| Crystal | Symmetry | System | Functional | Remark | Result | experiment |
|---|---|---|---|---|---|---|
| Ti2TaC2N(10-10) slab | P-3m1, #164 | film thickness 5.3 Å | MACE-MPA-0 (machine-learned potential) | - | γ_surf 3.2 J m-2 | - |
| Hf6VAs2 (hafnium vanadium arsenide) | P31m, #157 | - | DFT-PBEsol | - | density of states within about 0.4 eV of the Fermi energy 0.738 states/eV per atom | - |
| Ca3Hg2P4 | C2/m | - | PET-OMAD-S (machine-learned potential) | - | bulk elastic modulus 56 GPa | - |
| BaBOF3 | P21/c, #14 | chlorine substitutional on fluorine (site 1 of 3), substitution level 1/24 | DFT-r2SCAN | doubtful: the cell isn't fully relaxed | energy of substitution 3.1 eV | - |
| Zr-Au-Cu compound ZrAuCu | I4mm, #107 | (100) facet, film thickness 8.5 Å | DFT (LDA) | doubtful: it includes the strain energy of another functional's geometry | γ_surf 2.1 J m-2 | - |
| Ti-In compound Ti3In2 | - | (10-11) thin film, approximately 8 Å thick, {411} in cubic notation, with thallium replacing the outermost indium | optB86b-vdW | - | work function Φ 4.3 eV | - |
| CoAsS | Pca21, #29 | - | r²SCAN+rVV10 | - | volume 14 A^3/atom | volume = 14.49 Å³/atom (diffraction) |
| Pd-Ag-Bi compound Pd6Ag5Bi | Cmmm, #65 | - | r²SCAN+rVV10 | - | density of states within about 0.4 eV of the Fermi energy 0.305 states/eV per atom | - |
| Mg-Sc-Sn compound Mg2ScSn3 | - | (100) thin film, approximately 9 Å in thickness, {110}-oriented in the parent tetragonal frame, zinc in place of the outermost magnesium | DFT (LDA) | - | density of states within about 0.2 eV of the Fermi energy 0.551 states/eV per atom | - |
| IrF4 (iridium fluoride) | Fdd2, #43 | (100) facet, film thickness 7.0 Å | HISS | - | computed energy band gap 1.0 eV | - |
| SrCaIrAuIn4 | P1, #1 | - | r²SCAN+SOC | doubtful: it includes the strain energy of another functional's geometry | ΔH_mix relative to Sr2IrAuIn4 (Amm2) and Ca2IrAuIn4 (Amm2) 5.037 meV/atom | - |
| HfZrSSe3 | Cm | sheet, 2 layers | SCAN | - | VBM depth below vacuum 6.0 eV | - |
| Be2SnSiP4(100) slab | I-4, #82 | film thickness 5.2 Å | DFT (LDA) | doubtful: it includes the strain energy of another functional's geometry | γ_surf 1.1 J m-2 | - |
| Ag-Cu-Ni-Sn compound Ag2Cu3NiSn2 | Pmm2, #25 | neutral copper antisite on the tin site (site 1 of 2), 32-atom cell, μi = μi(pure element) | PET-OMat-S (machine-learned potential) | - | ΔEf 0.6 eV | - |
| BeHg6Te7 (beryllium mercury telluride) | R3, #146 | - | r²SCAN+D3(BJ)-ATM | - | computed energy gap between occupied and unoccupied states 0.090 eV | - |
| Ga4Al3Sb7 | P1 | neutral Al-on-Ga antisite (site 2 of 2), 28-atom cell, from the pure elements | SOGGA | - | ΔEf 0.1 eV | - |